Calculated properties

formula	space group	system	expt.	method	remark	result
BeHg4S5	P3m1	-	-	PET-OMAD-S (machine-learned potential)	-	lowest Γ-point phonon frequency excluding acoustic modes (imaginary reported as negative) 13.24 1/cm
CuTa2Sb3	P-4m2	-	-	optB88-vdW	-	density of states N(E) averaged over approximately EF ± 0.2 eV 0.539 states/eV per atom; Voigt–Reuss–Hill shear modulus 70.69 GPa; Hill-averaged Young's modulus 178.4 GPa; elastic stiffness constant C11 184.5 GPa; elastic stiffness constant C12 99.12 GPa; elastic stiffness constant C13 81.59 GPa
K2CdGeTe4	I-42m	-	-	SCAN	-	harmonic average of the effective mass of holes over crystal directions 0.677 m₀
tetragonal Ru₂CuNiAl₄	P4mm	-	-	PET-OMat-S (machine-learned potential)	-	elastic stiffness constant C44 98.34 GPa; Poisson's ratio (Voigt–Reuss–Hill average) 0.279; aggregate compressional wave velocity VP 6.289 km/s; aggregate shear-wave velocity VS 3.482 km/s; ΘD (elastic) 489.2 K
trigonal Sr₂NiF₆	P-3m1	-	-	PBEsol+U	-	cell volume per atom 12.3 Å^3/atom
monoclinic KFeSe₂	C2/c	+1.5% biaxial strain in the (001) plane, other dimensions held	unstrained KFeSe2 (C2/c): ordered moment 3 μB (powder, for Fe, neutron diffraction)	TASK	-	largest local magnetic moment (spin contribution) 3.584 Bohr magnetons
tetragonal AgCrTeF₂	P4/mmm	spins up-up-down	-	LDA	-	density of states N(E) averaged over approximately EF ± 0.4 eV 0.389 states/eV per atom; electron spin polarization in an energy window around EF 17.52 %; largest local magnetic moment (spin contribution) 2.658 Bohr magnetons
tetragonal CoTe	I4/m	-	-	HSE12	-	theoretical band gap Eg 0.00 eV
triclinic C₁₈H₁₂Br₄	P-1	-	-	r2SCAN+rVV10	-	ΔHf -0.01 eV atom⁻¹
orthorhombic YAuSnS₃	Cmcm	-	-	HSE06	-	theoretical band gap Eg 1.40 eV
InBi	I4/m	-	InBi (P4/nmm): volume 29.88 Å³/atom (diffraction)	r²SCAN	-	cell volume per atom 30.5 Å^3/atom
monoclinic Pd₅NiGe₄	Pm	-	-	r²SCAN	-	density of states N(E) averaged over approximately EF ± 0.2 eV 0.192 states/eV per atom
CaZn	Pm-3m	-	-	PET-OMAD-S (machine-learned potential)	-	Voigt–Reuss–Hill shear modulus 24.93 GPa; Hill-averaged Young's modulus 61.17 GPa; elastic stiffness constant C11 60.60 GPa; elastic stiffness constant C12 25.66 GPa; elastic stiffness constant C44 31.64 GPa; Poisson's ratio (Voigt–Reuss–Hill average) 0.227
triclinic C₂₈H₂₆N₄S₄	P-1	-	-	HSE06+D3(BJ)	doubtful: the cell isn't fully relaxed	theoretical Eg^dir 1.302 eV
tetragonal Pd₂₀AgAu₃	I4/mmm	+1.6% uniaxial strain along [110]	-	r²SCAN	-	average Poisson strain -0.698 %
Mo₂S₂SeTe	-	two-dimensional crystal, +0.8% biaxial strain in its plane	-	HSE06	-	absorptance of the freestanding film at 589 nm 4.067 %; absorptance of the freestanding film at 193 nm 15.26 %
monoclinic BaVI₄	P2/m	spins up-up-down	-	rMS-RPBEl	-	largest local magnetic moment (spin contribution) 2.669 Bohr magnetons; ΔE vs. the state converged from a ferromagnetic initial guess -0.430 meV per V atom
AuScSe2	P3m1	on the lattice of AgScSe2	-	HSE06	-	theoretical band gap Eg 1.62 eV
tetragonal NbCrN	P4/nmm	+1.6% biaxial strain in the (100) plane, other dimensions held	-	SOGGA	-	density of states N(E) averaged over approximately EF ± 0.2 eV 0.382 states/eV per atom; ΔE vs. the undeformed cell 11.39 meV/atom; mean in-plane stress (negative in compression) 10.48 GPa
hexagonal CaIrO₃	P6₃22	+0.5% biaxial strain in the (0001) plane	-	r2SCAN+SOC	-	density of states N(E) averaged over approximately EF ± 0.2 eV 0.346 states/eV per atom; ΔE vs. the undeformed cell 0.385 meV/atom; mean in-plane stress (negative in compression) 0.891 GPa
K2Te5	C2/m	-	-	PBEsol	-	bulk modulus K 21 GPa
BaPdSn2	Cmcm	-	-	HSE06	-	theoretical band gap Eg 0.00 eV
triclinic C₂₂H₁₅Br₂O₆P	P1	-	-	rVV10	doubtful	me* 4.28 m₀
Ni2CuSn	Fm-3m	+0.75% uniaxial strain along [001]	unstrained Ni2CuSn (Fm-3m): volume 13.05 Å³/atom (diffraction)	r²SCAN	-	cell volume per atom 13.0 Å^3/atom